Benchmark for K3Zr(SO4)F5·H2O (P21/c)

Volume
- calculated, r²SCAN: 14.3 Å³/atom
- lab: 14.51 Å³/atom (diffraction)